| Formula | Symmetry | System | Functional | Remark | Calculated band gap E_g [eV] | measured |
|---|---|---|---|---|---|---|
| Ba2Cu4Sn3Bi | P-4m2 | +2% equibiaxial strain in (100) | DFT-r2SCAN | - | 0.00 | - |
| CaPtAl2 | Cmcm | in the BaPtAl2 lattice | HSEsol | - | 0.00 | - |
| zirconium trisulfide | P21/m | uniaxial [001] strain of -2.25% | HSE06+D3 | - | 1.99 | unstrained ZrS3 (P21/m): band gap = 1.91 eV |
| ordered W0.75Mo0.25O3 | I4mm | - | B3LYP | - | 1.83 | - |
| Ca2NiPtO6 | P-3m1 | - | DD-PBE0 | - | 2.48 | - |
| TlOBr | Pmmn | - | evGW@r²SCAN | - | 1.52 | - |
| Ba4AgAu2Bi | R-3m | - | DFT (LDA) | - | 0.00 | - |
| MnFe3Co3Pt | P4mm | - | optB88-vdW | not the ground state | 0.00 | - |
| LiAgGe2 | P-6m2 | - | DFT-HSE06 | - | 0.00 | - |
| Tl3SO3F3 | R3 | - | DFT-HSE06 | - | 3.25 | - |
| Cs2ZrBr5Cl | I4mm | - | M11-L | - | 3.12 | - |
| C6H5ClN2O2 | Pc | P = 1 GPa | HSE06+D3(BJ) | - | 2.10 | - |